DFT results

Task: estimate the r²SCAN result for FeCoSi$_{2}$ (Fm$\bar{3}$m, cubic).
Answer: formation energy from the elements -0.29 eV atom⁻¹

Task: estimate the r²SCAN result for Pd$_{5}$Cu$_{2}$Ge (Pbam, orthorhombic).
Answer: formation energy from the elements -0.29 eV atom⁻¹

Task: estimate the r²SCAN result for YInAl2O6 (Pmn21).
Answer: formation energy from the elements -3.07 eV atom⁻¹

Task: estimate the r²SCAN result for LaYSiO₄Te (Pbcm).
Answer: formation energy from the elements -3.20 eV atom⁻¹

Task: estimate the r²SCAN result for zinc disulfate (P2$_{1}$/c, monoclinic).
Answer: formation energy from the elements -1.42 eV atom⁻¹

Q: What does r²SCAN give for NaTaPd$_{6}$ (P4/mmm, tetragonal)?
A: The formation energy from the elements is -0.34 eV atom⁻¹.

Q: What does r²SCAN+rVV10 give for zincblende GeSi?
A: The formation energy from the elements is 0.01 eV atom⁻¹.

Task: estimate the r²SCAN result for ScCuSb (R3m, rhombohedral).
Answer: formation energy from the elements -0.67 eV atom⁻¹

Q: What does r²SCAN+U give for Y5W4Mo2O26 (P1)?
A: The formation energy from the elements is -2.73 eV atom⁻¹.

Q: What does r²SCAN give for Sn(CN$_{2}$)$_{2}$ (Pbcn, orthorhombic)?
A: The formation energy from the elements is 0.14 eV atom⁻¹.

Task: estimate the r²SCAN+rVV10 result for LiAl3As2S2 (Pmc21).
Answer: formation energy from the elements -1.01 eV atom⁻¹

Task: estimate the r²SCAN+U result for SrNi$_{2}$V$_{2}$O$_{8}$ (R$\bar{3}$, rhombohedral).
Answer: formation energy from the elements -2.27 eV atom⁻¹

Q: What does r²SCAN give for ErRuH$_{5}$ (C2/m, monoclinic)?
A: The formation energy from the elements is -0.50 eV atom⁻¹.

Q: What does r²SCAN give for AuBe5-type ZrNi5 (F-43m)?
A: The formation energy from the elements is -0.30 eV atom⁻¹.
When it is measured, the formation enthalpy is -210 kJ/mol, or -0.362 eV per atom.

Q: What does r²SCAN give for Nb$_{3}$Cr$_{3}$C (Fd$\bar{3}$m, cubic)?
A: The formation energy from the elements is -0.11 eV atom⁻¹.

Task: estimate the HSE06+D3 result for lead(II) selenide (Cmcm, orthorhombic).
Answer: formation energy from the elements -0.58 eV atom⁻¹
In experiments on PbSe (Fm-3m), the formation enthalpy is -99.5 kJ/mol (298.15 K, recalculated from 473-573 K data, electrochemical cell).

Q: What does HSE06 give for K$_{2}$TaNbO$_{6}$ (P4mm, tetragonal)?
A: The formation energy from the elements is -2.66 eV atom⁻¹.

Task: estimate the r²SCAN+rVV10 result for SrCa$_{3}$SiTe$_{2}$ (C2, monoclinic).
Answer: formation energy from the elements -1.29 eV atom⁻¹

Task: estimate the HSE06 result for CdSiN2 (Pna21).
Answer: formation energy from the elements -0.61 eV atom⁻¹

Task: estimate the r²SCAN result for AlGeAsO$_{6}$ (P4$_{2}$nm, tetragonal).
Answer: formation energy from the elements -2.05 eV atom⁻¹

Task: estimate the HSE06+D3 result for Rb$_{2}$BaO$_{2}$ (P2$_{1}$2$_{1}$2$_{1}$, orthorhombic).
Answer: formation energy from the elements -1.72 eV atom⁻¹

Task: estimate the r²SCAN result for NaUO3 (Pnma).
Answer: formation energy from the elements -3.14 eV atom⁻¹
When NaUO3 (Pnma) is measured, the formation enthalpy is -1494.9 kJ/mol, or -3.0987 eV/atom (298.15 K, solution calorimetry).

Task: estimate the r²SCANh result for La$_{16}$YIr$_{15}$O$_{48}$ (P$\bar{1}$, triclinic).
Answer: formation energy from the elements -2.37 eV atom⁻¹

Q: What does HSEsol give for Mg$_{16}$Zn$_{16}$OTe$_{31}$ (Cmm2, orthorhombic)?
A: The formation energy from the elements is -0.80 eV atom⁻¹.

Q: What does r²SCAN give for SrCaBN$_{2}$F (R3m, rhombohedral)?
A: The formation energy from the elements is -1.96 eV atom⁻¹.

Task: estimate the r²SCAN result for W$_{28}$Tc$_{4}$Si$_{7}$ (P4mm, tetragonal).
Answer: formation energy from the elements -0.12 eV atom⁻¹

Task: estimate the r²SCAN result for Ba$_{7}$Sr$_{6}$Hg(O$_{2}$)$_{14}$ (P$\bar{1}$, triclinic).
Answer: formation energy from the elements -1.92 eV atom⁻¹

Task: estimate the r²SCAN result for MgBeHfS$_{4}$ (Pnma, orthorhombic).
Answer: formation energy from the elements -1.53 eV atom⁻¹

Q: What does r²SCAN give for HfMnP (P$\bar{6}$2m, hexagonal)?
A: The formation energy from the elements is -1.00 eV atom⁻¹.

Q: What does r²SCAN give for Ti3Cu2O (P4132)?
A: The formation energy from the elements is -1.03 eV atom⁻¹.

Task: estimate the r²SCAN result for Li$_{6}$Mg$_{5}$Ni$_{14}$Cu$_{4}$Bi$_{16}$ (R$\bar{3}$m, rhombohedral).
Answer: formation energy from the elements -0.12 eV atom⁻¹

Q: What does r²SCAN+rVV10 give for CsNaLi$_{6}$Si$_{8}$O$_{20}$ (C2/m, monoclinic)?
A: The formation energy from the elements is -2.81 eV atom⁻¹.